Relaxed structures from a DFT study of interstitial Ta in HfSiO4 (I41/amd)

They can include metastable forms and reference structures, such as a clean host or a free molecule. Learned potentials proposed many of the starting structures, and made any amorphous part.

A periodic cell (Hf16O64Si16Ta, charge +2, atomic moments summing to 0.8 μB), relaxed in r2SCAN with forces of up to 0.45 eV/Å left:
97
Lattice="6.5812 -6.5812 5.9708 6.5812 6.5812 5.9708 -6.5812 -6.5812 5.9708" pbc="T T T"
O -1.197 -1.758 2.677
O 1.239 -1.739 2.652
Si 0.057 -1.694 3.754
Hf 3.323 1.631 3.762
O 3.338 -2.912 4.145
O 3.264 -0.457 4.145
O -0.004 -2.887 4.83
O 0.007 -0.42 4.764
Hf -0.052 -4.955 5.194
Si 3.281 -1.681 5.216
O 2.067 -4.828 5.48
O -4.494 -4.964 5.611
O -2.082 -4.941 5.632
O 4.488 1.604 5.631
O 2.055 1.607 5.685
O 4.592 -5.175 6.117
O 2.055 -1.671 6.289
O 4.491 -1.695 6.307
Si -3.291 -4.943 6.717
Si 3.062 -4.873 6.705
Hf -0.006 -1.658 6.728
Hf 6.576 -1.622 6.699
Si 3.285 1.57 6.722
Hf 6.676 4.839 6.663
O -0.008 -6.154 7.108
O 0.002 -3.73 7.127
O 6.736 -3.687 7.082
O 6.529 0.409 7.109
O 6.543 2.821 7.087
O 6.916 -6.142 7.245
O 2.799 -6.163 7.701
Ta 4.874 -6.505 7.787
O -3.31 -6.15 7.803
O -3.317 -3.716 7.78
O 3.144 -3.719 7.818
O 3.291 0.372 7.802
O 3.3 2.764 7.811
Hf 3.088 -8.418 8.223
Hf -3.294 -8.224 8.196
Si -0.031 -4.946 8.198
Si 6.812 -4.798 8.223
Hf 3.28 -1.647 8.207
Si 6.525 1.621 8.179
O 1.105 -8.27 8.621
O -1.279 -8.218 8.613
O 5.364 -1.684 8.603
O 7.803 -1.661 8.623
O -1.234 -1.63 8.619
O 1.2 -1.625 8.63
O 5.404 -4.911 9.118
O 7.758 1.627 9.22
O -1.244 -4.953 9.273
O 1.147 -4.917 9.324
O 5.337 1.634 9.285
O 7.862 -4.815 9.403
Hf 9.781 1.639 9.566
Si -0.092 -8.245 9.707
Hf 3.176 -4.89 9.712
Si 6.573 -1.667 9.693
Si -0.022 -1.631 9.701
Hf 3.278 1.606 9.706
O 3.385 -7.023 10.007
O 3.211 -9.469 10.126
O 3.3 -2.864 10.108
O 9.931 -2.858 10.121
O 3.295 -0.44 10.108
O 9.832 -0.399 10.134
O -0.071 -9.465 10.776
O -0.049 -7.025 10.772
O -0.025 -2.866 10.765
O 6.521 -2.887 10.775
O -0.02 -0.436 10.824
O 6.58 -0.444 10.766
Hf 0.068 -11.503 11.184
Si 3.301 -8.213 11.162
Hf -0.032 -4.957 11.176
Si 3.312 -1.65 11.181
Si 9.824 -1.642 11.185
Hf 6.597 -4.936 11.258
O 4.491 -4.959 11.533
O 2.053 -4.972 11.587
O 2.07 -8.153 12.224
O 4.51 -8.236 12.246
O 8.596 -1.774 12.242
O 2.106 -1.674 12.259
O 4.509 -1.635 12.266
O 11.028 -1.571 12.324
Si 3.294 -4.956 12.635
Hf 6.534 -1.656 12.677
O 6.523 -6.158 13.115
O 6.503 -3.74 13.127
O 3.299 -6.16 13.732
O 3.29 -3.739 13.717
Hf 3.285 -8.241 14.156
Si 6.515 -4.954 14.214
O 5.323 -4.962 15.348
O 7.761 -4.95 15.265

A periodic cell (Hf16O64Si16Ta, atomic moments summing to 0.7 μB), relaxed in r2SCAN with forces of up to 0.44 eV/Å left:
97
Lattice="6.5812 -6.5812 5.9708 6.5812 6.5812 5.9708 -6.5812 -6.5812 5.9708" pbc="T T T"
Ta 1.554 -0.139 2.336
O 1.279 -2.239 2.519
O -1.216 -1.725 2.659
Si 0.069 -1.49 3.728
Hf 3.358 1.69 3.73
O 3.151 -0.493 4.009
O 3.39 -2.916 4.172
O 0.056 -2.78 4.818
O -0.295 -0.41 5.009
Hf 0.024 -4.852 5.188
Si 3.258 -1.659 5.191
O 4.505 -4.955 5.64
O 2.08 -4.933 5.634
O -2.037 -4.839 5.579
O 2.052 1.604 5.6
O 4.472 1.574 5.604
O -4.48 -4.936 5.68
O 4.487 -1.554 6.25
O 2.059 -1.624 6.281
Si -3.201 -4.885 6.69
Si 3.291 -4.927 6.721
Hf -0.045 -1.622 6.717
Hf 6.564 -1.607 6.692
Si 3.26 1.628 6.696
Hf 6.527 4.809 6.762
O 6.457 2.759 7.042
O -0.003 -6.134 7.122
O 6.474 -6.036 7.109
O 0.008 -3.706 7.118
O 6.475 -3.635 7.096
O 6.581 0.397 7.139
O -2.974 -6.104 7.764
O 3.306 -6.132 7.812
O -3.294 -3.719 7.814
O 3.289 -3.693 7.784
O 3.266 0.438 7.8
O 3.276 2.859 7.756
Hf -3.088 -8.476 8.178
Hf 3.34 -8.22 8.211
Si 0.011 -4.918 8.192
Si 6.416 -4.783 8.205
Hf 3.264 -1.624 8.201
Si 6.573 1.625 8.197
O -1.1 -8.233 8.606
O 1.291 -8.2 8.623
O 7.777 -1.652 8.619
O 1.217 -1.608 8.622
O 5.333 -1.645 8.633
O -1.225 -1.652 8.655
O 7.753 -4.805 9.203
O -1.177 -4.869 9.309
O 1.225 -4.938 9.271
O 5.295 -4.829 9.334
O 7.803 1.631 9.262
O 5.369 1.664 9.275
Si 0.087 -8.218 9.698
Hf 3.246 -4.922 9.724
Si 0.011 -1.623 9.714
Si 6.563 -1.629 9.703
Hf 9.872 1.6 9.715
Hf 3.304 1.671 9.684
O 3.28 -9.435 10.101
O 3.313 -6.999 10.143
O 9.864 -2.862 10.132
O 3.327 -0.394 10.126
O 9.865 -0.436 10.121
O 3.18 -2.834 10.161
O 0.034 -9.429 10.769
O 0.022 -6.994 10.761
O 0.059 -2.861 10.775
O 6.595 -2.85 10.783
O 0.012 -0.41 10.79
O 6.572 -0.403 10.773
Hf -0.006 -11.5 11.174
Si 3.282 -8.236 11.201
Hf -0.012 -4.939 11.179
Si 3.284 -1.595 11.211
Si 9.864 -1.642 11.2
Hf 6.528 -4.931 11.271
O 2.049 -4.974 11.622
O 4.477 -4.94 11.615
O 4.538 -1.737 12.241
O 4.451 -8.314 12.326
O 2.044 -8.236 12.257
O 8.652 -1.627 12.267
O 11.07 -1.649 12.274
O 2.104 -1.43 12.358
Si 3.274 -5.04 12.681
Hf 6.622 -1.609 12.667
O 6.588 -3.704 13.109
O 6.588 -6.121 13.16
O 3.28 -6.242 13.754
O 3.348 -3.874 13.78
Hf 3.274 -8.253 14.191
Si 6.592 -4.902 14.211
O 5.373 -4.925 15.283
O 7.808 -4.891 15.285

A periodic cell (Hf16O64Si16Ta, charge -1), relaxed in r2SCAN with forces of up to 0.28 eV/Å left:
97
Lattice="6.5812 -6.5812 5.9708 6.5812 6.5812 5.9708 -6.5812 -6.5812 5.9708" pbc="T T T"
O 0.492 0.471 1.18
O 1.254 -1.702 2.65
O -1.202 -1.471 2.63
Si 0.032 -1.619 3.714
Hf 3.455 1.635 3.738
O 3.34 -2.881 4.143
O 3.304 -0.437 4.135
O -0.026 -2.846 4.774
O 0.074 -0.403 4.781
Hf 0.007 -4.95 5.197
Si 3.318 -1.66 5.209
O 2.071 -4.925 5.547
O 4.755 -5.056 5.625
O -4.397 -4.889 5.586
O -2.037 -4.87 5.577
O 4.549 1.622 5.628
O 2.119 1.643 5.691
O 4.539 -1.662 6.282
O 2.096 -1.65 6.279
Si -3.206 -4.933 6.698
Hf 0.042 -1.695 6.715
Hf 6.624 -1.611 6.694
Si 3.351 1.626 6.734
Hf 6.693 4.933 6.669
O -0.3 -6.147 7.021
Si 2.816 -5.247 6.965
O 0.121 -3.765 7.117
O 6.799 -3.657 7.099
O 6.622 0.419 7.14
O 6.6 2.872 7.142
Ta 4.857 -6.236 7.346
O -3.248 -6.166 7.758
O 3.128 -3.761 7.761
O -3.193 -3.728 7.797
O 3.355 0.399 7.794
O 3.404 2.852 7.798
O 1.735 -5.876 8.054
Hf -3.269 -8.254 8.181
Hf 3.149 -8.232 8.248
Si 0.217 -5.018 8.224
Si 6.905 -4.837 8.18
Hf 3.323 -1.717 8.177
Si 6.659 1.643 8.2
O 1.122 -8.336 8.589
O -1.256 -8.21 8.632
O 5.416 -1.674 8.569
O 7.858 -1.652 8.631
O -1.166 -1.649 8.598
O 1.258 -1.647 8.626
O 5.479 -5.03 9.015
O 7.888 1.643 9.241
O -1.108 -5.045 9.263
O 5.437 1.634 9.275
O 7.955 -4.828 9.373
Hf 3.179 -4.939 9.642
O 1.135 -4.404 9.562
Si -0.042 -8.205 9.699
Si 6.612 -1.667 9.669
Si 0.035 -1.634 9.696
Hf 3.369 1.641 9.68
Hf 9.96 1.634 9.749
O 3.318 -9.437 10.113
O 3.185 -7.018 10.114
O 3.42 -2.864 10.063
O 9.963 -2.864 10.147
O 3.346 -0.43 10.111
O 9.905 -0.442 10.111
O 6.562 -2.894 10.728
O 0.115 -0.394 10.746
O 6.609 -0.448 10.735
O -0.001 -9.41 10.776
O 0.068 -6.979 10.756
O -0.125 -2.771 10.847
Hf 0.125 -11.474 11.109
Si 3.312 -8.224 11.194
Hf 0.044 -4.868 11.217
Hf 6.656 -4.936 11.211
Si 3.357 -1.67 11.151
Si 9.881 -1.633 11.213
O 4.563 -4.976 11.535
O 2.106 -4.981 11.691
O 4.553 -8.21 12.244
O 2.147 -1.721 12.23
O 8.632 -1.694 12.249
O 2.123 -8.237 12.298
O 4.54 -1.687 12.254
O 11.121 -1.587 12.292
Si 3.386 -4.961 12.676
Hf 6.557 -1.602 12.655
O 6.591 -3.731 13.047
O 6.642 -6.17 13.084
O 3.413 -6.17 13.772
O 3.395 -3.738 13.755
Si 6.638 -4.933 14.136
Hf 3.34 -8.224 14.185
O 5.441 -4.916 15.22
O 7.871 -4.893 15.199

A periodic cell (Hf16O64Si16Ta, charge -1, atomic moments summing to 1.5 μB), relaxed in r2SCAN with forces of up to 0.19 eV/Å left:
97
Lattice="6.5812 -6.5812 5.9708 6.5812 6.5812 5.9708 -6.5812 -6.5812 5.9708" pbc="T T T"
O 1.251 -1.711 2.655
O -1.212 -1.545 2.677
Si 0.039 -1.641 3.732
Hf 3.453 1.628 3.714
O 3.341 -2.882 4.148
O 3.304 -0.441 4.129
O 0.005 -2.859 4.8
O 0.079 -0.409 4.779
Hf 0.015 -4.953 5.214
Si 3.321 -1.659 5.212
O 4.72 -5.059 5.633
O -4.417 -4.908 5.585
O -2.043 -4.878 5.574
O 2.096 -4.932 5.559
O 4.544 1.61 5.618
O 2.111 1.629 5.669
O 2.101 -1.638 6.284
O 4.545 -1.648 6.279
Si -3.219 -4.936 6.688
Hf 0.046 -1.689 6.72
Hf 6.628 -1.607 6.682
Si 3.339 1.598 6.712
Hf 6.679 4.903 6.683
O -0.276 -6.15 7.024
Si 2.87 -5.173 6.977
O 0.124 -3.759 7.124
O 6.786 -3.649 7.075
O 6.625 0.417 7.141
O 6.607 2.853 7.144
O 7.019 -6.109 7.164
Ta 4.872 -6.302 7.432
O -3.251 -6.163 7.756
O -3.195 -3.725 7.776
O 3.127 -3.71 7.783
O 3.349 0.391 7.79
O 3.392 2.817 7.783
O 1.767 -5.828 8.039
Hf -3.269 -8.252 8.19
Hf 3.152 -8.316 8.201
Si 0.234 -5.013 8.222
Si 6.869 -4.805 8.182
Hf 3.325 -1.698 8.187
Si 6.659 1.632 8.212
O 1.135 -8.32 8.574
O -1.249 -8.207 8.626
O 5.417 -1.666 8.571
O 7.858 -1.654 8.616
O -1.169 -1.648 8.597
O 1.253 -1.635 8.636
O 5.504 -4.942 9.101
O -1.099 -5.043 9.256
O 7.961 -4.823 9.342
O 5.432 1.636 9.279
O 7.887 1.636 9.257
O 1.135 -4.406 9.577
Si -0.031 -8.199 9.687
Hf 3.16 -4.904 9.685
Si 6.619 -1.662 9.663
Si 0.027 -1.626 9.703
Hf 3.358 1.633 9.685
Hf 9.969 1.626 9.77
O 3.302 -9.44 10.101
O 3.219 -7.005 10.07
O 3.408 -2.855 10.089
O 9.955 -2.878 10.119
O 9.906 -0.455 10.108
O 3.344 -0.426 10.113
O 0.077 -6.974 10.746
O 6.577 -2.879 10.734
O 6.618 -0.444 10.731
O 0.005 -9.403 10.761
O -0.119 -2.776 10.845
O 0.092 -0.39 10.757
Hf 0.088 -11.466 11.106
Si 3.32 -8.207 11.164
Hf 0.033 -4.872 11.219
Hf 6.642 -4.935 11.183
Si 3.35 -1.654 11.167
Si 9.894 -1.658 11.194
O 4.552 -4.968 11.545
O 2.114 -4.977 11.687
O 4.556 -8.207 12.225
O 2.141 -1.704 12.242
O 8.645 -1.715 12.238
O 2.129 -8.214 12.271
O 4.54 -1.674 12.259
O 11.124 -1.655 12.272
Hf 6.561 -1.605 12.645
Si 3.384 -4.958 12.691
O 6.59 -3.727 13.041
O 6.632 -6.167 13.078
O 3.409 -6.168 13.779
O 3.388 -3.731 13.761
Si 6.636 -4.93 14.127
Hf 3.341 -8.227 14.167
O 5.439 -4.909 15.217
O 7.866 -4.894 15.195

A periodic cell (Hf16O64Si16Ta, charge -3), relaxed in r2SCAN with forces of up to 0.31 eV/Å left:
97
Lattice="6.5812 -6.5812 5.9708 6.5812 6.5812 5.9708 -6.5812 -6.5812 5.9708" pbc="T T T"
O 1.109 -0.82 2.302
O -1.151 -1.645 2.587
Si 0.258 -1.54 3.558
Hf 3.307 1.679 3.706
O 3.554 -0.297 4.2
O 3.817 -2.862 4.278
Ta 1.637 -3.083 4.597
O -0.159 -0.375 4.724
O -0.552 -3.024 4.936
Si 3.486 -1.528 5.223
Hf -0.141 -5.004 5.347
O -2.196 -5.049 5.638
O 4.455 -4.972 5.582
O 2.108 1.62 5.609
O -4.589 -4.951 5.676
O 4.547 1.708 5.696
O 1.989 -5.052 5.763
O 2.214 -1.658 6.292
O 4.599 -1.515 6.397
Hf 0.013 -1.745 6.491
Si -3.367 -4.972 6.748
Si 3.294 -4.974 6.713
Hf 6.632 -1.589 6.74
Si 3.3 1.65 6.72
Hf 6.591 5.042 6.661
O 6.326 -5.993 6.978
O 6.587 -3.633 7.137
O 6.615 2.908 7.126
O -0.069 -6.191 7.21
O -0.032 -3.751 7.219
O 6.642 0.492 7.157
O 3.342 -6.162 7.817
O -3.297 -3.699 7.767
O 3.328 -3.729 7.763
O 3.268 0.428 7.794
O 3.282 2.863 7.799
O -3.272 -6.127 7.859
Hf 3.369 -8.236 8.213
Si 6.557 -4.894 8.164
Hf 3.311 -1.653 8.232
Si 6.582 1.722 8.242
Si 0.001 -4.965 8.266
Hf -3.566 -8.305 8.453
O -1.18 -8.241 8.582
O 1.27 -8.217 8.65
O 1.246 -1.681 8.583
O 7.816 -1.612 8.619
O -1.243 -1.646 8.668
O 5.382 -1.631 8.679
O 7.793 -4.902 9.235
O 1.251 -4.976 9.297
O 5.363 -4.882 9.263
O 5.325 1.583 9.258
O 7.789 1.639 9.342
O -1.194 -4.891 9.354
Hf 9.952 1.645 9.631
Si 0.009 -8.206 9.68
Hf 3.317 -4.943 9.693
Si 0.031 -1.655 9.651
Si 6.617 -1.657 9.726
Hf 3.29 1.623 9.712
O 3.288 -9.462 10.134
O 3.338 -7.018 10.117
O 3.296 -2.881 10.086
O 9.854 -2.857 10.117
O 3.238 -0.456 10.118
O 9.854 -0.431 10.09
O 0.044 -2.859 10.748
O 0.055 -0.422 10.733
O 0.032 -9.414 10.777
O 0.014 -6.986 10.778
O 6.667 -2.901 10.758
O 6.622 -0.461 10.808
Hf -0.044 -11.471 11.15
Si 3.321 -8.232 11.195
Hf 6.601 -4.967 11.165
Hf 0.017 -4.9 11.226
Si 3.322 -1.683 11.208
Si 9.855 -1.63 11.183
O 2.105 -4.919 11.604
O 4.527 -4.926 11.583
O 4.624 -1.685 12.12
O 2.08 -8.209 12.247
O 11.091 -1.63 12.232
O 4.472 -8.163 12.33
O 2.106 -1.749 12.268
O 8.671 -1.638 12.29
Si 3.326 -4.919 12.672
Hf 6.559 -1.673 12.716
O 6.634 -6.19 13.044
O 6.631 -3.753 13.081
O 3.295 -6.152 13.727
O 3.394 -3.728 13.758
Si 6.643 -4.989 14.129
Hf 3.328 -8.213 14.177
O 5.439 -4.986 15.217
O 7.836 -4.943 15.233

A periodic cell (Hf16O64Si16Ta, charge -3), relaxed in r2SCAN with forces of up to 0.11 eV/Å left:
97
Lattice="6.5812 -6.5812 5.9708 6.5812 6.5812 5.9708 -6.5812 -6.5812 5.9708" pbc="T T T"
O 1.266 -1.656 2.598
O -1.218 -1.62 2.558
Si 0.007 -1.642 3.594
Hf 3.319 1.583 3.766
O 3.286 -0.475 4.15
O 3.279 -2.886 4.202
O -0.009 -2.867 4.653
O -0.019 -0.436 4.674
Hf -0.02 -4.959 5.2
Si 3.283 -1.654 5.266
O -2.094 -4.957 5.625
O 2.075 -4.98 5.629
O 4.474 -4.968 5.648
O 4.524 1.692 5.647
O -4.501 -4.885 5.65
O 2.102 1.549 5.688
O 2.022 -1.619 6.283
O 4.391 -1.5 6.437
Hf -0.047 -1.683 6.455
Hf 6.582 4.985 6.608
Si -3.28 -4.959 6.72
Si 3.272 -4.922 6.73
Si 3.328 1.652 6.746
Hf 6.488 -1.659 6.776
O 0.013 -3.747 6.892
O -0.068 -6.05 7.137
O 6.59 0.43 7.149
O 6.605 -6.132 7.224
O 6.593 2.864 7.158
O 6.675 -3.672 7.291
O -3.328 -6.192 7.779
O 3.345 -6.136 7.807
O -3.218 -3.766 7.833
O 3.261 -3.701 7.8
O 3.574 0.485 7.819
O 3.187 2.886 7.793
Hf -3.241 -8.249 8.234
Hf 3.268 -8.189 8.201
Si 6.585 1.659 8.23
Si 6.612 -4.931 8.294
Si -0.055 -4.782 8.28
Hf 3.223 -1.546 8.268
O 1.22 -7.914 8.566
O -1.206 -1.679 8.63
O -1.166 -8.316 8.676
O 1.206 -1.908 8.667
O 5.362 -1.645 8.67
O 7.826 -1.614 8.683
Ta 0.339 0.003 8.996
O -1.263 -5.316 9.348
O 1.268 -5.096 9.305
O 5.372 -4.922 9.339
Si -0.114 -2.772 9.267
O 5.372 1.64 9.307
O 7.833 1.607 9.278
O 7.83 -4.961 9.368
O 0.962 -9.934 9.651
Hf 3.288 -4.938 9.712
Si 6.586 -1.67 9.736
Hf 3.185 1.61 9.697
Hf 9.925 1.632 9.73
Si 0.077 -8.412 9.781
O 3.4 -9.426 10.077
O 3.312 -2.877 10.146
O 9.893 -2.891 10.118
O 9.913 -0.45 10.092
O 3.312 -7.002 10.154
O 3.434 -0.439 10.189
O 0.155 -7.113 10.84
O 6.601 -2.89 10.785
O 6.578 -0.447 10.812
O -0.019 -2.94 10.876
O -0.102 -0.354 10.923
O -0.575 -9.318 11.093
Hf -0.004 -11.437 11.246
Si 3.262 -8.257 11.182
Hf 0.028 -5.083 11.234
Si 3.344 -1.674 11.228
Si 9.886 -1.657 11.177
Hf 6.588 -4.953 11.281
O 4.521 -4.906 11.639
O 2.094 -4.947 11.655
O 8.66 -1.605 12.237
O 2.051 -8.323 12.274
O 4.46 -8.277 12.267
O 2.104 -1.667 12.26
O 4.535 -1.681 12.334
O 11.066 -1.681 12.274
Si 3.321 -4.946 12.718
Hf 6.612 -1.511 12.753
O 6.462 -6.331 12.942
O 6.67 -3.622 13.073
O 3.333 -6.185 13.766
O 3.311 -3.741 13.809
Hf 3.271 -8.256 14.168
Si 7.011 -4.371 14.476
O 5.456 -4.87 15.256

A periodic cell (Hf16O64Si16Ta, charge -1), relaxed in r2SCAN with forces of up to 0.11 eV/Å left:
97
Lattice="6.5812 -6.5812 5.9708 6.5812 6.5812 5.9708 -6.5812 -6.5812 5.9708" pbc="T T T"
O 1.193 -1.707 2.652
O -1.242 -1.623 2.652
Si -0.023 -1.661 3.719
Hf 3.377 1.651 4.01
O 3.269 -2.842 4.11
O 3.326 -0.43 4.176
O -0.007 -2.876 4.797
O 0.004 -0.442 4.778
Hf 0.159 -4.944 5.22
Si 3.297 -1.663 5.226
O 4.474 -4.942 5.376
O -4.665 -4.963 5.541
O -2.029 -4.932 5.566
O 2.181 -4.936 5.61
O 2.089 1.646 5.745
O 4.516 1.643 5.808
O 4.508 -1.711 6.309
O 2.083 -1.575 6.288
Hf 0.038 -1.666 6.692
Hf 6.579 -1.636 6.707
Hf 6.601 4.952 6.719
Si 3.437 -4.918 6.772
Si 3.274 1.646 6.85
O 0.245 -6.198 7.109
O 6.418 -6.121 7.1
O 6.522 -3.769 7.1
O 0.293 -3.657 7.116
O 6.589 2.869 7.147
Si -2.152 -4.899 7.178
O 6.598 0.416 7.157
Ta -4.937 -5.046 7.461
Si 5.444 -4.898 7.747
O 3.048 -6.198 7.815
O -3.127 -6.12 7.825
O -3.232 -3.77 7.825
O 2.997 -3.657 7.81
O 3.288 0.411 7.875
O 3.283 2.879 7.875
Hf -3.31 -8.21 8.205
Hf 3.257 -8.209 8.23
Si -0.145 -4.918 8.153
Hf 3.253 -1.666 8.234
Si 6.556 1.649 8.217
O 1.206 -8.278 8.634
O -1.221 -8.17 8.611
O -1.218 -1.712 8.616
O 5.36 -1.687 8.605
O 7.797 -1.67 8.601
O 1.208 -1.575 8.636
O 1.11 -4.936 9.315
O 5.351 1.643 9.28
O 7.79 1.645 9.284
O 7.957 -4.964 9.382
O 5.32 -4.933 9.358
O -1.183 -4.942 9.549
Si -0.014 -8.204 9.691
Hf 3.132 -4.943 9.704
Si -0.006 -1.663 9.698
Si 6.581 -1.662 9.679
Hf 9.853 1.652 9.661
Hf 3.284 1.638 9.79
O 3.274 -9.451 10.149
O 3.298 -2.876 10.129
O 9.915 -2.855 10.149
O 3.287 -0.442 10.148
O 9.853 -0.447 10.077
O 3.271 -7.013 10.153
O -0.043 -9.436 10.747
O 6.598 -2.87 10.746
O -0.035 -0.431 10.749
O 6.601 -0.432 10.742
O 0.018 -7.029 10.819
O 0.022 -2.842 10.814
Hf -0.084 -11.512 10.917
Hf 6.589 -4.943 11.105
Si 3.291 -8.243 11.216
Hf 0.019 -4.929 11.235
Si 3.314 -1.661 11.206
Si 9.886 -1.622 11.204
O 2.083 -4.936 11.611
O 4.522 -4.939 11.616
O 2.074 -8.252 12.294
O 4.511 -8.268 12.291
O 2.098 -1.707 12.274
O 8.667 -1.697 12.262
O 4.533 -1.623 12.273
O 11.094 -1.588 12.284
Si 3.317 -4.932 12.678
Hf 6.615 -1.627 12.664
O 6.584 -6.17 13.02
O 6.59 -3.702 13.021
O 3.274 -6.166 13.738
O 3.284 -3.713 13.749
Si 6.598 -4.935 14.046
Hf 3.293 -8.218 14.19
O 5.356 -4.938 15.089
O 7.783 -4.935 15.151

A periodic cell (Hf16O64Si16Ta, charge -3), relaxed in r2SCAN with forces of up to 0.24 eV/Å left:
97
Lattice="6.5812 -6.5812 5.9708 6.5812 6.5812 5.9708 -6.5812 -6.5812 5.9708" pbc="T T T"
Ta 1.42 1.377 1.458
O 1.274 -1.867 2.671
O -1.355 -2.009 2.765
Si -0.042 -1.564 3.61
Hf 3.306 1.673 4.003
O 3.324 -2.84 4.107
O 3.298 -0.422 4.155
O 0.064 -2.802 4.788
O -0.03 -0.423 4.784
Hf 0.18 -4.869 5.212
Si 3.304 -1.651 5.21
O 4.504 -4.845 5.351
O -4.61 -4.885 5.525
O 2.218 -4.974 5.626
O -2.019 -4.906 5.553
O 2.072 1.641 5.751
O 4.498 1.657 5.8
O 4.511 -1.653 6.293
O 2.099 -1.598 6.284
Hf 0.033 -1.657 6.628
Hf 6.57 -1.626 6.706
Hf 6.652 5.065 6.716
Si 3.562 -4.974 6.75
Si 3.265 1.635 6.847
O 0.185 -6.178 7.105
O 0.232 -3.669 7.085
O 6.633 2.892 7.093
Si -2.28 -4.915 7.156
O 6.633 -3.604 7.181
O 6.615 0.453 7.155
O -3.261 -6.196 7.717
O 3.076 -6.193 7.837
Si 5.646 -5.16 7.76
O -3.364 -3.782 7.787
O 3.18 -3.691 7.768
O 3.296 0.398 7.863
O 3.237 2.87 7.863
Si -0.228 -4.913 8.145
Hf -3.306 -8.261 8.198
Hf 3.279 -8.231 8.242
O 6.388 -6.669 8.198
Hf 3.277 -1.671 8.214
Si 6.57 1.704 8.199
O 1.2 -8.251 8.608
O -1.224 -8.152 8.6
O -1.216 -1.708 8.576
O 1.223 -1.594 8.613
O 5.365 -1.603 8.62
O 7.83 -1.615 8.635
O 1.086 -4.896 9.271
O 5.36 1.675 9.263
O 7.804 1.685 9.278
O 7.933 -4.903 9.416
O 5.255 -4.78 9.353
O -1.228 -4.96 9.541
Si -0.011 -8.178 9.679
Hf 3.146 -4.932 9.667
Si -0.007 -1.666 9.666
Si 6.593 -1.608 9.68
Hf 9.874 1.654 9.66
Hf 3.278 1.656 9.8
O 3.288 -7.012 10.145
O 3.275 -2.861 10.096
O 3.293 -0.43 10.149
O 9.899 -0.433 10.072
O 3.165 -9.448 10.154
O 9.955 -2.836 10.163
O -0.038 -9.401 10.731
O -0.05 -0.434 10.722
O 0.028 -6.994 10.791
O -0.002 -2.854 10.755
O 6.606 -2.817 10.751
O 6.617 -0.386 10.75
Hf -0.004 -11.491 10.944
Hf 6.552 -4.909 11.07
Si 3.267 -8.241 11.208
Hf 0.011 -4.9 11.22
Si 3.325 -1.661 11.187
Si 9.922 -1.593 11.21
O 2.083 -4.938 11.581
O 4.511 -4.944 11.615
O 4.548 -1.657 12.246
O 8.687 -1.68 12.247
O 4.496 -8.293 12.267
O 2.067 -8.211 12.297
O 2.113 -1.725 12.25
O 11.12 -1.508 12.305
Si 3.301 -4.954 12.662
Hf 6.627 -1.603 12.65
O 6.58 -6.168 13.002
O 6.58 -3.693 13.018
O 3.26 -6.184 13.719
O 3.296 -3.733 13.731
Si 6.588 -4.94 14.037
Hf 3.293 -8.233 14.173
O 5.341 -4.965 15.061
O 7.797 -4.958 15.116

A periodic cell (Hf16O64Si16Ta, charge -2, atomic moments summing to 0.8 μB), relaxed in r2SCAN with forces of up to 0.33 eV/Å left:
97
Lattice="6.5812 -6.5812 5.9708 6.5812 6.5812 5.9708 -6.5812 -6.5812 5.9708" pbc="T T T"
O -1.254 -1.823 2.691
O 1.258 -1.826 2.688
Si 0.002 -1.699 3.706
Hf 3.297 1.644 3.995
O 3.312 -2.855 4.116
O 3.324 -0.444 4.17
O 0.001 -0.46 4.735
O 0.027 -2.884 4.83
Si 3.305 -1.673 5.231
Hf 0.19 -4.94 5.262
O 4.503 -4.922 5.3
O -4.634 -4.937 5.431
O -2.022 -4.938 5.555
O 2.22 -4.944 5.636
O 2.077 1.643 5.747
O 4.505 1.642 5.788
O 4.511 -1.692 6.319
O 2.086 -1.613 6.292
Si 3.571 -4.94 6.73
Hf 0.028 -1.669 6.678
Hf 6.565 -1.593 6.753
Si 3.275 1.642 6.838
Hf 6.566 4.874 6.753
O 0.211 -6.203 7.134
O 0.215 -3.677 7.133
O 6.607 0.44 7.136
O 6.605 2.841 7.137
Si -2.269 -4.938 7.154
Ta 8.059 -4.942 7.363
O 6.597 -6.462 7.641
O 6.593 -3.423 7.628
Si 5.666 -4.947 7.672
O -3.313 -6.154 7.752
O 3.151 -6.192 7.806
O -3.314 -3.725 7.754
O 3.157 -3.687 7.804
O 3.296 0.403 7.856
O 3.296 2.88 7.857
Hf -3.292 -8.256 8.219
Hf 3.268 -8.217 8.242
Si -0.219 -4.939 8.167
Hf 3.268 -1.661 8.242
Si 6.57 1.64 8.227
O 1.205 -8.304 8.635
O -1.217 -8.198 8.621
O -1.216 -1.682 8.619
O 1.206 -1.574 8.638
O 5.329 -1.476 8.659
O 7.84 -1.478 8.662
O 1.089 -4.938 9.288
O 5.263 -4.941 9.315
O 5.364 1.641 9.28
O 7.798 1.641 9.298
O 7.952 -4.937 9.415
O -1.222 -4.94 9.546
Hf 9.865 1.643 9.644
Si -0.006 -8.223 9.709
Hf 3.159 -4.939 9.67
Si -0.007 -1.654 9.709
Si 6.582 -1.599 9.677
Hf 3.301 1.642 9.771
O 3.25 -9.451 10.149
O 3.255 -7.023 10.141
O 3.257 -2.855 10.14
O 9.908 -2.85 10.141
O 9.901 -0.438 10.09
O 3.252 -0.427 10.15
O 6.577 -2.839 10.707
Hf -0.014 -11.519 10.788
O -0.037 -9.436 10.799
O 0.014 -7.02 10.794
O 0.012 -2.858 10.794
O -0.041 -0.441 10.801
O 6.606 -0.415 10.801
Hf 6.557 -4.939 11.009
Si 3.275 -8.244 11.216
Hf 0.012 -4.94 11.207
Si 3.276 -1.635 11.216
Si 9.887 -1.622 11.202
O 2.07 -4.937 11.589
O 4.501 -4.94 11.586
O 4.507 -8.253 12.276
O 2.062 -8.248 12.299
O 8.666 -1.685 12.26
O 2.061 -1.631 12.298
O 4.506 -1.627 12.277
O 11.091 -1.603 12.293
Hf 6.609 -1.63 12.649
Si 3.301 -4.94 12.65
O 6.57 -6.184 12.955
O 6.568 -3.695 12.957
O 3.264 -6.166 13.716
O 3.267 -3.715 13.717
Si 6.581 -4.94 13.963
Hf 3.29 -8.203 14.191
O 5.329 -4.944 14.984
O 7.805 -4.94 15.027
